rhombohedral Li₆O₆U (space group R-3m), ε_biax = +3% in the (0001) plane
functional: r2SCAN
volume: 12.0 Å^3/atom
lab value: unstrained Li6O6U (R-3m): volume = 11.35 Å³/atom (diffraction)

NbMnIrAl (space group F-43m)
functional: r2SCAN
volume: 14.1 Å^3/atom

triclinic C₂H₈BrNOGe (space group P-1), P = 4.5 GPa
functional: PET-OMat-S+D3(BJ) (machine-learned potential)
volume: 9.0 Å^3/atom

Ti3MoC4 (space group I4/mmm)
functional: PET-OMAD-S (machine-learned potential)
volume: 9.9 Å^3/atom

HfWSeTe3 (space group Pm)
functional: r2SCAN+rVV10
volume: 26.4 Å^3/atom

triclinic Ag₂AlGaSe₆Zn₂ (space group P1), -4.5% [010] uniaxial strain
functional: r2SCAN+D3(BJ)
volume: 23.3 Å^3/atom

tetragonal Co₂Ga₂IrMn₂Pd (space group P-4m2)
functional: PBEsol
volume: 12.7 Å^3/atom

orthorhombic ordered SrSe₀.₂₅Te₀.₇₅ (space group Cmmm)
functional: r2SCAN
volume: 36.0 Å^3/atom